Ga-Sn compound GaSn (Imm2), +2% biaxial strain in the (001) plane / SevenNet-l3i5 (machine-learned potential) (remark: doubtful: it relaxed to a cell whose proportions differ from the given one's by over 8%) / volume 24.2 Å³ per atom
beta-Ti, at 1.5 GPa / GFN1-xTB (tight binding) / volume 17.6 Å³ per atom; vs experimental value: Ti (Im-3m) at ambient pressure: volume 17.68 Å³/atom (298 K, diffraction)
HfPdSi4 (hafnium palladium silicide) (Amm2), at 4 GPa / DFT (PBE) / volume 15.1 Å³ per atom
ScBi (Fm-3m) / DFT (PBEsol) / volume 26.2 Å³ per atom
Li7TaO6 (lithium tantalum oxide) (R3), -0.75% uniaxial strain along [1-100] / PET-OMat-S (machine-learned potential) / volume 9.4 Å³ per atom
GeSi2O6 (C2) / DFT (PBEsol) / volume 13.1 Å³ per atom
YSc2AlN4 (yttrium scandium aluminum nitride) (Cccm) / DFT (PBEsol) / volume 11.4 Å³ per atom
CuAu-ordered GaP0.5As0.5 (P-4m2) / DFT-LDA / volume 20.9 Å³ per atom
Ti-Nb-Co-Al compound TiNbCo4Al2 (P-4m2), -1% biaxial strain in the (001) plane / DFT (PBE) / volume 12.8 Å³ per atom
Mn-Fe compound MnFe3 (Pmm2), +1.6% biaxial strain in the (010) plane / DFT (PBE) / volume 10.7 Å³ per atom
Ca4Al6O13 (I-43m), -3% biaxial strain in the (001) plane / rigid-ion Morse (force field) / volume 14.3 Å³ per atom; vs experimental value: unstrained Ca4Al6O13 (I-43m): volume 15.12 Å³/atom (diffraction)
Cu-Al compound CuAl2 (I4/mmm) / vdW-DF-C09 / volume 14.5 Å³ per atom; vs experimental value: CuAl2 (I4/mcm): volume 14.96 Å³/atom (diffraction)
PbCdTe2 (R-3m) / DFT-LDA / volume 29.4 Å³ per atom
W2O3S3 (Cmm2) / r2SCAN+rVV10 / volume 21.7 Å³ per atom
Y-Sc-Pb compound YScPb (I4/mmm) / DFT (PBEsol) / volume 26.5 Å³ per atom
AuSbS2 (P3m1), at 1 GPa / DFT (PBEsol) / volume 24.7 Å³ per atom